Computed values

crystal, symmetry, system, method, result, experimental value
CRe2Si3Zr3 (21-30) surface, No. 193, -, r²SCAN, specific surface energy 1.90 J/m2, -
LiMo8O32Zn7, No. 5, -, r²SCAN, volume per atom 10.9 Å^3/atom, -
MgZnSe2, Pmn21, (122) surface, r2SCAN+rVV10, specific surface energy 0.59 J/m2, -
CaN4Pa3 (100) surface, No. 65, -, r²SCAN, specific surface energy 1.38 J/m2, -
B2 HfNi, Pm-3m, "(211) surface, no spin", r²SCAN, work function Φ 3.64 eV, -
Co3CrFeV, No. 156, -, r²SCAN, volume per atom 11.7 Å^3/atom, -
Ti4Au2SiC2, P63/mmc, (0001) surface, r²SCAN, specific surface energy 0.85 J/m2, -
Dy15F11H4O15, No. 8, -, r²SCAN, B0 145 GPa, -
AgBiCuS4Sb, No. 31, -, r2SCAN+D4, volume per atom 22.6 Å^3/atom, -
CrCs2O4 (001) surface, No. 12, no spin, r2SCAN+U, specific surface energy 0.15 J/m2, -
RuAsP, P21/c, (010) surface, r²SCAN, specific surface energy 1.55 J/m2, -
Pd2Zn11, I-43m, "(110) surface, slab: large", "learned potential, on a structure that it relaxed and DFT didn't", "MLIP adsorption energy of H (MLIP-relaxed structure, no DFT relaxation) 0.13 eV; ML-potential ΔE_ads(CO) on the ML-relaxed, not DFT-relaxed, structure -0.56 eV; H adsorption energy minus CO adsorption energy from a machine-learned potential (geometry optimised with that potential, not DFT) 0.69 eV", -
As2CsOs2, No. 139, face: (0 0 1), r²SCAN, {001} Wulff area fraction 54 %, -
N2O3Si3, No. 36, -, r²SCAN, density 2.77 g/cm3; energy relative to competing phases 6 meV per atom; atomisation energy per atom 6.28 eV per atom, -
In2(CN2)3, P6322, -, r²SCAN, formation energy per atom -0.04 eV per atom, -
IrSiTe, Pbca, -, r2SCAN+rVV10, formation energy per atom -0.55 eV per atom, -
alpha-Ti, P63/mmc, -, r²SCAN, shear modulus G 54 GPa; E-modulus 140 GPa, "shear modulus = 45 GPa, Young's modulus = 116 GPa (α, hcp, annealed)"
BCTi2, No. 11, dilute Cu dopant, r²SCAN, dilute heat of solution of Cu 2.04 eV; solution enthalpy ΔH_sol of Cu at the solid solubility limit 2.14 eV; ΔV per Cu atom 9.6 Å³; heat of solution at saturation minus that from the element 0.10 eV, -
Ba3Fe2O8Ti, No. 123, -, r2SCAN+U, maximum atomic magnetic moment μ_max 3.75 Bohr magnetons; Js 0.00 T; energetic preference for ferromagnetism over the lowest-lying alternative ordering -201 meV per magnetic atom, -
La6Zn4O13, Cm, -, r2SCANh, magnetic moment 0.00 Bohr magnetons per atom, -
B2Fe2Si (131) surface, No. 65, -, r²SCAN, specific surface energy 1.57 J/m2, -
CuF48Pd8Sr7, No. 1, -, "a learned potential, on a structure that the potential relaxed and DFT didn't", "volume after relaxation with a machine-learning interatomic potential instead of DFT 13.99 Å^3/atom; formation energy from a machine-learning potential on its own relaxed structure without DFT relaxation -2.291 eV per atom; energy relative to competing phases from a machine-learning potential, on a geometry optimized with the potential but not with DFT 31 meV per atom", -
TlSe-type STl, -, -, r2SCAN+rVV10, volume per atom 25.8 Å^3/atom, volume = 25.76 Å³/atom (diffraction)
Ba2Cu3F12Tl2, No. 201, -, HSE06, theoretical smallest direct gap 4.22 eV, -